Compound	Symmetry	measured	Functional	Volume [Å³ per atom]
hexagonal Laves phase Fe2Nb	-	-	r²SCAN+rVV10	13.6
CeRu4P12 (cerium ruthenium phosphide)	Im-3	-	HSEsol	14.9
barium gadolinium niobate (Ba2GdNbO6)	I4/m	volume = 15.33 Å³/atom (diffraction)	r²SCAN+D4	15.3
L12 Rh3Th	-	volume = 17.73 Å³/atom (diffraction)	GGA-PBE	17.6